Calculated properties

According to r²SCAN, CoGeRh₂Y₂ (C2/m, no. 12) has a cell volume per atom of 17 A^3/atom.
At the PBEsol level, InGa6P5As2 (R3m) (-1.5% uniaxial strain along [11-20]) shows a cell volume per atom of 21 A^3/atom.
According to HSE06, Ba₂InSr (P4/mmm, no. 123) has a cell volume per atom of 51 A^3/atom.
According to r²SCAN, In4GaAsSb4 (Imm2) (at 4.5 GPa) has a cell volume per atom of 30 A^3/atom.
At the HSE12s level, CHf₄Mg₂N (P3̄m1, no. 164) shows a cell volume per atom of 18 A^3/atom.
At the PET-OMAD-S (machine-learned potential) level, GaAl2P3 (Imm2) (at 8 GPa) shows a cell volume per atom of 19 A^3/atom.
According to r2SCAN-L, AgCuHf₄ (P4/mmm, no. 123) has a cell volume per atom of 20 A^3/atom.
At the PBEsol level, Ba₂GeTe₅ (Cm, no. 8) shows a cell volume per atom of 36 A^3/atom.
According to LDA, AsBiMg₂Rb₂ (P4mm, no. 99) has a cell volume per atom of 30 A^3/atom.
According to r2SCAN+D3(BJ)-ATM, CaCd2GeSi (I4mm) has a cell volume per atom of 22 A^3/atom.
According to PET-OMat-S (machine-learned potential), Ba₂Mg₂OP₂ (P6₃/mmc, no. 194) has a cell volume per atom of 24 A^3/atom.
According to AM05, CaO₂SSi (P4mm, no. 99) has a cell volume per atom of 13 A^3/atom.
At the Stillinger-Weber (force field) level, TeZn (P6₃mc, no. 186) (at 4 GPa) shows a cell volume per atom of 27 A^3/atom. Experimentally, TeZn (F-43m) at ambient pressure has a volume of 28.08 Å³/atom (diffraction).
According to SevenNet-0 (machine-learned potential), P₃SeY₄ (I4/mmm, no. 139) has a cell volume per atom of 23 A^3/atom.
According to r2SCAN+SOC, N₂RuTa (P321, no. 150) has a cell volume per atom of 11 A^3/atom.
According to PET-OMAD-S (machine-learned potential), Sn3NO4F3 (R3) (at 2.5 GPa) has a cell volume per atom of 15 A^3/atom.